First-principles data

According to DFT-PBEsol, the (001) surface of BaCu2HfSe4 [I222] (4.2 Å film) has an ionization energy of 5.41 eV. According to DFT-PBEsol, the PbBiO₂Cl(110) surface [#63] (15.3 Å thick film) has an ionization energy of 5.37 eV. At the HISS level, the (11-20) surface of hexagonal perovskite RbCoCl3 [P63/mmc] (13.8 Å film) (remark: doubtful: this k-mesh is coarse for a metal) shows an ionization energy of 7.85 eV. At the DFT (LDA) level, the ordered In₀.₂Ga₀.₄Al₀.₄N(110) surface [#107] (8.6 Å thick film) shows an ionization energy of 4.76 eV. According to r2SCAN+D3(BJ), a free-standing 2D crystal of BiBr₃ [#14] (1 ML) has an ionization energy of 7.47 eV. According to HSE12, a (110) film of Cs2In2As2S (about 12 Å thick (on the ordered crystal's own axes), with Rb for the outermost Cs) has an ionization energy of 4.06 eV. According to DFT-r2SCAN, the AlBAs₂(100) surface [#115] (9.1 Å thick film) has an ionization energy of 4.82 eV. According to DFT-HSE06, the Sc₂S₂Te(010) surface [#71] (5.1 Å thick film) has an ionization energy of 6.15 eV. According to DFT-HSE06, the ordered PbSe₀.₇₅Te₀.₂₅(100) surface [#44] (6.2 Å thick film) has an ionization energy of 4.55 eV. According to DFT-r2SCAN, the fluorite CeO₂(111) surface (15.6 Å thick film) has an ionization energy of 6.57 eV. In experiments on CeO2 (Fm-3m), the ionisation energy is 7.55 eV (film, (111) face, photoelectron spectroscopy). At the PBEsol+D3 level, the SrAu₂SnS₄(010) surface [#23] (19.0 Å thick film) shows an ionization energy of 5.31 eV. According to rVV10, a free-standing 2D crystal of MgVI₄ [#10] (2-layer-thick film) has an ionization energy of 4.80 eV.